Compound  Symmetry  Case  Functional  Heat of formation [eV/atom]  expt.
CoNiSiP  Pmc21  -  r2SCAN  -0.47  -
HgZnAsO4  P-1  -  r2SCAN  -1.25  -
CeThRh2Sb2  P-4m2  -  r2SCAN  -1.11  -
MgCu2-type BaRh2  -  -  r2SCAN  -0.15  -
Sr4GaGe  Cm  no spin  r2SCAN  -0.40  -
LuYPd2  Fm-3m  -  r2SCAN  -0.91  -
Sr2AgAs2H  P3m1  -  r2SCAN  -0.85  -
Tl2GeAs2S6  P-3  -  rev-vdW-DF2  -0.29  -
ScO(OH)·H2O  P21  -  r2SCAN  -2.04  Sc(OH)3 (Im-3): formation enthalpy = -1363.6 kJ/mol (298 K)
Rb2PtI4  P4/mmm  -  r2SCAN+rVV10  -1.03  -
Li2LaTe2  P-3m1  -  r2SCAN  -1.39  -
Na3LiF2  R-3m  -  r2SCAN+rVV10  -1.89  -
K2Te2Se  Immm  -  r2SCAN+rVV10  -0.81  -
KAsH2  Imm2  -  r2SCAN  -0.29  -
Ba3Au  R-3m  -  PBE  -0.38  -
CsNaSb2Se4  P2/c  -  r2SCAN+rVV10  -0.77  -
MgZn(SeCN)4  R3  -  r2SCAN  0.09  -
Tl3Sb  Pm-3m  -  r2SCAN  0.00  -
Ca2NF  I41/amd  -  r2SCAN+rVV10  -2.32  -
Zr3BeC3  R3m  -  PBE  -0.74  -
MgTiH4  R-3m  -  r2SCAN  -0.37  -
SrBiO2Cl  Cmcm  -  r2SCAN  -2.23  -
LaAuBi  P63/mmc  -  r2SCAN+rVV10  -0.95  -
InSb3Te2  P-3m1  -  r2SCAN+rVV10  -0.11  -
Lu2Fe2Ge2C  C2/m  -  r2SCAN  -0.54  -
MgSiH6  R-3  -  r2SCAN  -0.02  -
Lu4ReTe2  R-3m  -  r2SCAN+rVV10  -0.44  -
BaGe3  P63/mmc  -  r2SCAN  -0.39  -
K2UO4  I4/mmm  -  r2SCAN  -2.85  formation enthalpy = -1921 kJ/mol (298.15 K, National Bureau of Standards evaluation of thermochemical measurements)
Sr3PbS4  Pmmm  -  HSE06  -1.89  -
Th2SiAs  P4/mmm  -  r2SCAN  -1.19  -
Na3Sn  Fm-3m  -  r2SCAN  -0.18  -